formula, space group, case, functional, remark, result, measured
zuktamrurite (iron diphosphide), -, -, DFT (PBE), -, calculated lowest direct bandgap 0.66 eV, -
mercury monoxide (HgO), "R-3c, no. 167", -, r2SCAN+rVV10, -, magnetization M 0.0 μ_B/atom, -
Rb3Co2O5, "Ama2, no. 40", -, r2SCAN+U, -, formation energy -1.4 eV atom⁻¹, -
NiAs2O6, "P-31m, no. 162", -, DFT (r2SCAN), -, largest atomic magnetic moment 1.71 μ_B; magnetization 0.00 T; energy change from FM to the most stable non-FM ordering -7 meV per magnetic atom, "ordered moment 2.11 μB (for Ni, neutron powder diffraction)"
Re2SiP2, P-4c2, no spin, DFT (r2SCAN), -, formation energy -0.3 eV atom⁻¹, -
B2 germanium(II) telluride, -, -, r2SCAN+D4, -, magnetization M 0.0 μ_B/atom, -
alpha-tristrontium phosphate, "R-3m, no. 166", -, hybrid DFT (HSE06), -, calculated bandgap 7.5 eV, -
Ni3Be, "P4/mmm, no. 123", -, DFT (r2SCAN), the magnetic order is undecided, largest atomic magnetic moment 0.85 μ_B; magnetization 0.00 T; magnitude of the spin polarisation P at the Fermi energy 0.0 %; energy change from FM to the most stable non-FM ordering -2 meV per magnetic atom, -